DFT results

Calculations on Hf2ZrTaSe8 (space group P2/m) (-0.5% axial strain in the [010] direction) with LDA (remark: doubtful) yield an electronic density of states near the Fermi level (within about 0.4 eV) of 0.279 states/eV per atom. With SevenNet-0 (machine-learned potential), we obtain for Li8PbGeO8 (space group Amm2) a wavenumber of the lowest-lying optical phonon at the Brillouin zone centre (negative if imaginary) of 80.59 1/cm. With PBEsol, we obtain for Au4GeSiSb4 (space group Amm2) an electronic density of states near the Fermi level (within about 0.2 eV) of 0.371 states/eV per atom. With PBEsol, we obtain for ZrSi3C4 (space group P3m1) an electron effective mass of 1.26 m0. Calculations on ZrTiSi2 (space group Pmm2) with revPBE (remark: doubtful: it includes the strain energy of another functional's geometry) yield a heat of formation of -0.51 eV atom⁻¹. Measurements on CsHgBr3 (Pm-3m) find a = 5.78 Å (perovskite, cubic perovskite cell). Calculations on CsHgBr3 (space group Pm-3m) with PBEsol yield an a-axis lattice constant of 5.547 Å, a ρ of 5.578 g/cm³, an avg. NN distance rNN of 3.003 Å and a shortest Hg–X distance (X any atom) of 2.773 Å. With PBEsol, we obtain for InGaAl2N4 (space group Pm) ((010) in-plane biaxial strain of +1.2%) an electron effective mass of 0.19 m0. In the lab, GaAs (F-43m) shows a shear modulus of 46.6 GPa, a Young's modulus of 117 GPa, a C11 of 118.8 GPa (zinc blende), a C12 of 53.72 GPa (zincblende, single crystal, 298 K, adiabatic), a C44 of 59.2 GPa (cubic, single crystal) and a Poisson's ratio of 0.24. Calculations on GaAs with GFN1-xTB (tight binding) yield a G_VRH of 28.88 GPa, a VRH Young's modulus of 73.93 GPa, a stiffness matrix element C11 of 83.31 GPa, a stiffness matrix element C12 of 42.30 GPa, a stiffness matrix element C44 of 36.34 GPa and a νH of 0.280. With PET-OMAD-S (machine-learned potential), we obtain for TaTe2 (space group P63/mmc) (remark: doubtful: it includes the strain energy of another functional's geometry) a ΔE (vs. C2/m phase) of 21.96 meV per atom. With PBE, we obtain for Co3PdTe4 (space group P2/m) ((100) in-plane biaxial strain of -3.6%, no out-of-plane cell relaxation) (remark: doubtful) an electronic density of states near the Fermi level (within about 0.2 eV) of 0.860 states/eV per atom, an elastic strain energy of 42.76 meV per atom and a half-trace of the in-plane stress tensor (compression negative) of -10.96 GPa. With PBE, we obtain for MgY4ScRh2 (space group R-3m) a ρ of 5.586 g/cm³, an avg. NN distance rNN of 3.051 Å, an a-axis lattice constant of 5.031 Å, a lattice parameter c of 25.66 Å and an average nearest-neighbor distance at the 14-coordinate Rh site of 3.338 Å. In the lab, unstrained LaSe (NaCl type, Fm-3m) shows a Debye temperature of 231 K (calorimetric, from specific heat at helium temperatures). Calculations on LaSe (space group Fm-3m) (in the LaTe lattice) with PBEsol yield a stiffness matrix element C44 of 17.26 GPa, a νH of 0.202, a polycrystalline P-wave velocity of 3.301 km/s, a polycrystalline transverse sound velocity of 2.018 km/s and an elastic Debye temperature θD of 207.6 K. Calculations on Mg3ZnO4 (space group Cmmm) with WC (remark: doubtful: it includes the strain energy of another functional's geometry) yield a ΔE (vs. C2/m phase) of 0.70 meV per atom. Experimentally, HFeO2 (Cmc21) at ambient pressure has a volume of 9.32 Å³/atom (diffraction). Calculations on HFeO2 (space group P-1) (at 2 GPa) with PET-OMat-S (machine-learned potential) yield an atomic volume of 9.1 Å3/atom. Calculations on ZrSi3O8 (space group Fmm2) with PBE yield an electron effective mass of 0.73 m0. With GW (G0W0@PBE), we obtain for ZrPtS4 (space group P2/m) a calculated lowest direct bandgap of 1.359 eV. Calculations on CdPd6Au (space group P4/mmm) with SevenNet-0 (machine-learned potential) yield a heat of formation of -0.14 eV atom⁻¹. Calculations on YLuSi2O7 (space group C2) with MACE-MPA-0+D3(BJ) (machine-learned potential) yield a bulk modulus B0 of 144 GPa. Calculations on Ga8SnGeO16 (space group P-1) ((010) in-plane biaxial strain of -1%) with PBEsol yield an elastic strain energy of 2.055 meV per atom and a half-trace of the in-plane stress tensor (compression negative) of -2.801 GPa. With PBE, we obtain for Fe2Ni (space group I4/mmm) an atomic volume of 11.5 Å3/atom. With rev-vdW-DF2, we obtain for HfSSe (space group P3m1) (+1.5% axial strain in the [1-100] direction) a wavenumber of the lowest-lying optical phonon at the Brillouin zone centre (negative if imaginary) of 100.0 1/cm. Calculations on Na2Mg2CS (space group P4mm) with PBE yield a calculated VBM–CBM gap of 0.69 eV. With PBE, we obtain for SnGeSi2O8 (space group Cmmm) ((001) in-plane biaxial strain of +0.8%) an electron effective mass of 0.28 m0. With PBEsol, we obtain for Al6N5P (space group Cm) an atomic volume of 11.8 Å3/atom.